Calculated properties

## PtAuAl4 (P4/mmm)
r2SCAN meta-GGA results
visible light transmission (VLT) through a 10 nm film: 64 %
hyperbolic window width: 0.00 eV
mean interband ε″ (800–2500 nm): 19

## KNaPaI6 (P-31c)
r2SCAN+rVV10 results
V/N: 44.6 Å^3/atom

## Zn2NBr (Pnma)
r2SCAN meta-GGA results
band gap E_g neglecting spin-orbit coupling (r2SCAN): 2.54 eV
observed: Zn2NBr (Pna21): band gap = 3.28 eV

## NiMnFeO4 (Imma)
r2SCAN+U results
minimum Fe–O interatomic distance: 1.89 Å
minimum Mn–O interatomic distance: 1.90 Å
minimum Ni–O interatomic distance: 2.05 Å

## RaMg3Pb2 (C2/m)
r2SCAN meta-GGA results
D(E_F) with spin-orbit interaction: 0.34 per eV per atom

## CsSmCdTe3 (Cmcm)
HSE06 hybrid DFT results
remark: 4f levels left out
computed lowest direct bandgap: 2.23 eV
computed band gap including spin-orbit coupling: 1.91 eV
computed lowest direct bandgap including spin-orbit interaction: 1.99 eV

## Na2TiSb2S6 (C2/m)
r2SCAN meta-GGA results
effective mass of holes in the b direction: 0.13 m0
valence-band hole effective mass at an angle of 2° to a: 0.25 m0
effective mass of holes at 2° to the ab-plane normal: 3.6 m0

## Ce6Mg23As (Fm-3m)
r2SCAN meta-GGA results
J_s: 0.12 T
electron spin polarisation at ε_F: 13 %

## BaSiTeO6 (P312)
r2SCAN+SOC results
valence-band spin-splitting energy: 9 meV
conduction band spin-splitting energy: 0.00 meV

## ZrFeAl2 (P21/m)
r2SCAN meta-GGA results
Zr 4d PDOS per atom integrated over occupied states: 3.1
band center ε_4d − E_F of occupied Zr states: -2.04 eV
Fe 3d PDOS per atom integrated over occupied states: 6.8
band center ε_3d − E_F of occupied Fe states: -2.33 eV
Al 3p PDOS per atom integrated over occupied states: 2.4
band center ε_3p − E_F of occupied Al states: -3.04 eV

## La2Au6Zn (P-3m1)
r2SCAN meta-GGA results
volume-normalised absorption cross-section of a small spherical particle in water over 400–700 nm: 28 μm²/μm³
volume-normalised absorption cross-section of a small spherical particle in water over 700–1350 nm: 5.1 μm²/μm³

## La6CoRu2 (P21/c)
r2SCAN meta-GGA results
minimum La–Ru interatomic distance: 2.58 Å
minimum La–Co interatomic distance: 2.60 Å

## β-NaVO3
r2SCAN meta-GGA results
bulk modulus B: 36 GPa

## Ti2CoRhBi2 (Pm)
r2SCAN meta-GGA results
E_form: -0.43 eV atom⁻¹

## CsRb2CeCl6 (P21/c)
r2SCAN+U results
V/N: 37.5 Å^3/atom

## BaSr2GaO4F (I4/mcm)
r2SCAN meta-GGA results
average QTAIM atomic volume of Ba: 22.9 Å^3
average QTAIM atomic volume of Sr: 15.6 Å^3
average QTAIM atomic volume of Ga: 9.0 Å^3
average QTAIM atomic volume of O: 15.0 Å^3
average QTAIM atomic volume of F: 13.0 Å^3

## Ca2LaSe3 (P-3m1)
r2SCAN+rVV10 results
remark: metallic, and in good metals electrons carry most of the heat
B/G ratio: 1.62
v_l: 4.79 km/s
transverse acoustic velocity: 2.79 km/s
mean sound velocity v_m: 3.09 km/s
T_D: 309 K
minimum lattice thermal conductivity: 0.65 W/(m·K)

## Fr3LaBi2O6 (P-3m1)
r2SCAN+rVV10 shifted to the HSE06 gap results
zero-frequency electronic refractive index: 1.98
electronic part of the relative permittivity (ε_el): 3.94
real refractive index (589 nm): 2.05
Δn(λ → ∞): 0.048
birefringence at 589 nm: 0.057
Abbe value: 20

## Sr6Bi3P (P21/c)
r2SCAN meta-GGA results
band gap E_g neglecting spin-orbit coupling (r2SCAN): 0.81 eV

## Sr3PdZn3 (C2/m)
r2SCAN meta-GGA results
minimum Pd–Zn interatomic distance: 2.60 Å
d_NN(Zn–Zn): 2.65 Å
minimum Sr–Zn interatomic distance: 3.18 Å
minimum Sr–Pd interatomic distance: 3.27 Å

## MnPd2Te6 (C2/m)
HSE06 hybrid DFT results
computed band-gap energy: 0.00 eV

## C4H10N4O2 (P-1)
r2SCAN+rVV10 results
splitting of the top two valence bands: 0.16 eV

## PbC4NH5S2 (P-1)
r2SCAN meta-GGA results
C11: 29.4 GPa
C12: 6.2 GPa
C13: 5.3 GPa
C22: 11.9 GPa
C23: 9.0 GPa
C33: 90.8 GPa

## Y3MgZn (Cmcm)
r2SCAN meta-GGA results
average net Bader charge per Y atom: 0.94 e
average net Bader charge per Mg atom: -0.69 e
average net Bader charge per Zn atom: -1.97 e

## Sc6CrO12 (R-3)
r2SCAN meta-GGA results
C11: 244 GPa
C12: 169 GPa
C13: 120 GPa
C33: 310 GPa
C44: 88.1 GPa
C14: -25.5 GPa

## KInCl4 (Pnna)
r2SCAN+rVV10 results
average QTAIM atomic volume of K: 20.8 Å^3
average QTAIM atomic volume of In: 16.8 Å^3
average QTAIM atomic volume of Cl: 34.6 Å^3

## ZrFe4Pd (F-43m)
r2SCAN meta-GGA results
V_zz(Zr): 0.00 ×10²¹ V/m²
V_zz(Fe): -5.79 ×10²¹ V/m²
iron electric field gradient (EFG) asymmetry parameter: 0.00
V_zz(Pd): 0.00 ×10²¹ V/m²

## V2Ru3Zn (P4/mmm)
r2SCAN meta-GGA results
Im ε_inter at ħω = 0.5 eV: 19
Im ε_inter at ħω = 0.75 eV: 35
Im ε_inter at ħω = 1 eV: 39
Im ε_inter at ħω = 1.25 eV: 41
Im ε_inter at ħω = 1.5 eV: 34
Im ε_inter at ħω = 2 eV: 56

## Ba2RhO4 (I4/mmm)
r2SCAN meta-GGA results
unscreened Drude plasma energy: 2.60 eV
smallest principal Drude plasma energy ħω_p: 0.26 eV
lowest plasmon energy: 1.15 eV
transparency bandwidth above the plasmon resonance: 0.15 eV
percentage of solar radiation absorbed by an opaque slab: 73 %
visible light transmission (VLT) through a 10 nm film: 73 %

## CaB8O11(OH)4 (P21)
r2SCAN shifted to the HSE06 gap results
b-axis refractive index at 589 nm: 1.49
index of refraction for 589 nm light polarized perpendicular to the bc-plane: 1.51
n_c(589 nm): 1.57

## Y2Rh2In (Immm)
r2SCAN meta-GGA results
bulk modulus B: 109 GPa

## AgIrF5 (C2/c)
r2SCAN meta-GGA results
m_n* at 10° to the bc-plane normal: 49 m0